{"compound": "B2 MgAg", "method": "SCAN", "isotropic shear modulus [GPa]": 34.7, "isotropic Young's modulus [GPa]": 90.5, "isotropic Poisson's ratio": 0.302, "elastic constant C11 [GPa]": 97.9, "elastic constant C12 [GPa]": 65.4, "elastic constant C13 [GPa]": 65.4, "lab value": "C11 = 83.8 GPa (beta', single crystal, 300 K), C12 = 56 GPa (B2, single crystal, 298 K)"}
{"compound": "antifluorite Mg2Pb", "system": "r²SCAN-relaxed geometry", "method": "r2SCANh", "computed band gap [eV]": 0.6}
{"compound": "hexagonal LaBr3", "method": "vdW-DF3-opt2", "volume [Å³ per atom]": 30, "lab value": "volume = 30.98 Å³/atom (diffraction)"}
{"compound": "orthorhombic Sb2Se3", "space_group": "Pnma", "method": "BLYP", "remark": "it relaxed far from the starting structure", "highest phonon at Γ with LO-TO splitting [cm⁻¹]": 220}
{"compound": "CeRu2Si2", "space_group": "I4/mmm", "method": "optB88-vdW", "lattice constant a [Å]": 4.211, "lattice constant c [Å]": 9.702, "lab value": "a = 4.19, c = 9.78 Å"}
{"compound": "KSb5S8", "space_group": "Pc", "method": "rev-vdW-DF2", "lattice constant a [Å]": 8.257, "lattice constant b [Å]": 19.442, "lattice constant c [Å]": 12.026, "cell angle β [degrees]": 131.65}
{"compound": "CaCu5-type LaNi5", "space_group": "P6/mmm", "method": "optB88-vdW", "spin moment of Ni [μB]": 0.35}
{"compound": "L12 PdCu3", "space_group": "Pm-3m", "method": "DFT-LDA", "lattice constant a [Å]": 3.612, "lab value": "a = 3.662 Å (α', ordered Cu3Au type)"}
{"compound": "rock-salt CaO", "space_group": "Fm-3m", "method": "r²SCAN", "lattice constant a [Å]": 4.794, "lab value": "a = 4.797 Å (face-centred cubic)"}
{"compound": "MnPt", "space_group": "P4/mmm", "method": "vdW-DF3-opt2", "lattice constant a [Å]": 2.782, "lattice constant c [Å]": 3.692, "lab value": "a = 2.83, c = 3.665 Å (L1_0, primitive tetragonal cell)"}
{"compound": "K2Hg3Sn2S8", "space_group": "Aea2", "method": "r²SCAN", "cohesive energy [eV per atom]": 2.85}
{"compound": "L12 Fe3Pt", "method": "MACE-MPA-0 (a learned potential that was trained on PBE), at its own relaxed structure and not DFT's", "formation energy [eV per atom]": -0.1}
{"compound": "Sr(NO3)2", "space_group": "Pa-3", "method": "PBE0", "static dielectric constant": 6, "lab value": "static permittivity = 5.3 (cubic, single crystal)"}
{"compound": "UN", "space_group": "Fm-3m", "method": "GGA-PBE", "net magnetic moment [μB per atom]": 0.6}
{"compound": "tetragonal Zn3P2", "method": "vdW-DF2", "volume [Å³ per atom]": 21, "lab value": "volume = 18.59 Å³/atom (diffraction)"}
{"compound": "TlCr5Se8", "space_group": "C2/m", "method": "BEEF-vdW", "spin moment of Cr [μB]": 2.95}
{"compound": "HgSb4S8", "space_group": "C2/c", "method": "r²SCAN", "cohesive energy [eV per atom]": 2.91}
{"compound": "BaHgSe2", "space_group": "Pmc2_1", "method": "r2SCAN0", "computed band gap [eV]": 2.4, "lab value": "band gap = 1.56 eV (optical diffuse reflectance spectroscopy)"}
{"compound": "sodium β-alumina (NaAl11O17)", "method": "revPBE", "bulk modulus [GPa]": 145, "lab value": "bulk modulus = 150 GPa (β-Al2O3)"}
{"compound": "cubic CeO2", "method": "MS2", "bulk modulus [GPa]": 193, "lab value": "bulk modulus = 195 GPa (cubic fluorite, single crystal, high-pressure single-crystal XRD)"}
{"compound": "anglesite (PbSO4)", "method": "r2SCANh", "computed band gap [eV]": 5.5}
{"compound": "CaF2", "space_group": "Fm-3m", "method": "r²SCAN", "formation energy [eV per atom]": -4.2, "lab value": "formation enthalpy = -290.3 kcal/mol"}
{"compound": "beta-LiGaO2", "method": "r²SCAN", "remark": "of the electrons alone, at long wavelengths", "refractive index": 1.76, "birefringence": 0.0315, "lab value": "refractive index = 1.7653 (single crystal, at 580 nm, greatest principal value)"}
{"compound": "YbCl2", "space_group": "Pbca", "method": "HSE", "formation energy [eV per atom]": -2.5, "lab value": "formation enthalpy = -2.762 eV/atom (298 K)"}
{"compound": "mullite-type Bi2Fe4O9", "method": "vdW-DF3-opt2", "formation energy [eV per atom]": -1.4}
{"compound": "TiAu2", "space_group": "I4/mmm", "method": "AM05", "formation energy [eV per atom]": -0.5}
{"compound": "Ba9SrTi10O30", "space_group": "P4", "method": "r²SCAN", "remark": "of the electrons alone, at long wavelengths", "refractive index": 2.34, "birefringence": 0.145}
{"compound": "Li3NiCoMnO6", "space_group": "C2", "method": "HSE06+D3", "computed least direct gap [eV]": 3.60}
{"compound": "NaYTe4O10", "space_group": "P4_2/nbc", "method": "GGA-PBEsol", "lattice constant a [Å]": 8.947, "lattice constant c [Å]": 13.398, "lab value": "a = 8.934, c = 13.485 Å (298 K, diffraction)"}
{"compound": "HoCoO3", "space_group": "Pnma", "method": "PBE+U", "volume [Å³ per atom]": 10, "lab value": "volume = 10.27 Å³/atom (diffraction)"}
{"compound": "CeNiC2", "space_group": "Amm2", "method": "r2SCANh", "isotropic shear modulus [GPa]": 86.9, "isotropic Young's modulus [GPa]": 216, "isotropic Poisson's ratio": 0.241, "elastic constant C11 [GPa]": 172, "elastic constant C12 [GPa]": 71.3, "elastic constant C13 [GPa]": 83.1}
{"compound": "1T-ZrS2", "space_group": "P-3m1", "method": "r2SCANh", "electronic permittivity": 6.89, "lab value": "electronic permittivity = 9.23 (in the basal plane, infrared reflectivity)"}